Calculated properties

Cu2TiS3 (Cc, #9) / WC / calculated lowest direct band-gap energy E_dir: 0.742 eV
2H-MoTe2 (P63/mmc) / HSE06 hybrid DFT / calculated lowest direct band-gap energy E_dir: 1.396 eV; vs expt.: smallest direct gap 1.03 eV (room-temperature photoluminescence)
Cd3HgS2Se2 (R3m, #160) / r2SCAN0 / calculated lowest direct band-gap energy E_dir: 1.969 eV
C9H8INO2S (P-1, #2) / HSE06+D3(BJ) / calculated lowest direct band-gap energy E_dir: 3.884 eV
SiSn (P63mc, #186) / HSE06@PBE / calculated lowest direct band-gap energy E_dir: 0.689 eV
CClSb (I4mm, #107), at 1.5 GPa / DFT-LDA / calculated lowest direct band-gap energy E_dir: 1.916 eV
TlSbF6 (R-3) / DD-RSH-CAM / calculated lowest direct band-gap energy E_dir: 8.443 eV
β-cristobalite-type GeO2 (I-42d, #122) / GW (G₀W₀@PBEsol) / calculated lowest direct band-gap energy E_dir: 6.702 eV; vs expt.: GeO2 (rutile, P42/mnm): band gap 4.68 eV (10 K, optical absorption)
CaMgMo2N6 (P1, #1), -1% biaxial strain in the (010) plane / r2SCAN meta-GGA / calculated lowest direct band-gap energy E_dir: 0.452 eV
moissanite-6H (SiC), started as P63mc / RS-DDH / calculated lowest direct band-gap energy E_dir: 4.226 eV; vs expt.: SiC (cubic, F-43m): smallest direct gap 6.0 eV (300 K)
InAl4As4Sb (I-4m2, #119) / DFT-LDA / calculated lowest direct band-gap energy E_dir: 0.862 eV
AuPS2 (Pm, #6) / HSE06+D3(BJ) / calculated lowest direct band-gap energy E_dir: 1.688 eV
chalcopyrite CdGeP2 (I-42d, #122), +1.6% biaxial strain in the (110) plane / DD-r2SCANH / calculated lowest direct band-gap energy E_dir: 1.475 eV / median optical transition energy: 4.395 eV; vs expt.: unstrained CdGeP2 (chalcopyrite, I-42d): band gap 1.8 eV (298 K)
K2RuH6 (P-3m1, #164) / HSE12s / calculated lowest direct band-gap energy E_dir: 1.438 eV / median optical transition energy: 6.489 eV
BrF5 (Cmc21, #36) / r2SCAN+D3(BJ) / calculated lowest direct band-gap energy E_dir: 4.075 eV
GaAl2As3 (P3m1, #156) / HSE06 hybrid DFT / calculated lowest direct band-gap energy E_dir: 2.050 eV / reciprocal of the direction-averaged inverse hole effective mass: 0.229 m0
C20H8N2S4 (P21/c, #14), at 2 GPa / vdW-DF3-opt1 / calculated lowest direct band-gap energy E_dir: 1.898 eV
GaBr2 (C2/m, #12), at 1.5 GPa / GW (G₀W₀@r2SCAN) / calculated lowest direct band-gap energy E_dir: 4.431 eV / median optical transition energy: 8.926 eV
Sr8Sn3GeP8 (P1, #1) / r2SCAN meta-GGA / calculated lowest direct band-gap energy E_dir: 0.838 eV
PbTi2SnO6 (Amm2, #38), -1% uniaxial strain along [100] / DD-r2SCANH / calculated lowest direct band-gap energy E_dir: 2.926 eV
Hf2SnS5Se (P3m1) / HSE06+D3 / calculated lowest direct band-gap energy E_dir: 2.229 eV / reciprocal of the direction-averaged inverse hole effective mass: 0.321 m0
Sr3Pb5O8 (I4mm, #107), on the lattice of Ba3Pb5O8 / r2SCAN meta-GGA / calculated lowest direct band-gap energy E_dir: 2.362 eV
CuBiO2 (P21/m, #11), -1.5% biaxial strain in the (001) plane / PBE0 / calculated lowest direct band-gap energy E_dir: 2.859 eV
Sn3SiS4Se4 (P2/m, #10) / HSE06+D3 / calculated lowest direct band-gap energy E_dir: 1.794 eV
Pb3CdSeTe3 (Cm, #8) / LAK / calculated lowest direct band-gap energy E_dir: 1.316 eV
CFN (Imm2, #44), at 1 GPa / HSE06+D3 / calculated lowest direct band-gap energy E_dir: 7.757 eV / reciprocal of the direction-averaged inverse hole effective mass: 3.342 m0
GeHBr3 (P63) / r2SCAN+D3(BJ) / calculated lowest direct band-gap energy E_dir: 3.945 eV
Bi3AsS3 (P21/m, #11) / r2SCAN meta-GGA / calculated lowest direct band-gap energy E_dir: 0.747 eV
hexagonal ZnTe (P63mc, #186) / HSEsol / calculated lowest direct band-gap energy E_dir: 2.064 eV; vs expt.: ZnTe (P63mc): band gap 2.3 eV (nanostructure, micro-photoluminescence of single nanowires at room temperature)
K3Cd2F7 (I4/mmm, #139), on the lattice of K3Zn2F7 / DD-RSH-CAM / calculated lowest direct band-gap energy E_dir: 11.01 eV / median optical transition energy: 22.36 eV
BaSrIn4O8 (Pm, #6), at 12 GPa / DD-RSH-CAM / calculated lowest direct band-gap energy E_dir: 5.428 eV
Li2TiF6 (P42/mnm, #136), at 3 GPa / GW (G₀W₀@HSE06) / calculated lowest direct band-gap energy E_dir: 9.626 eV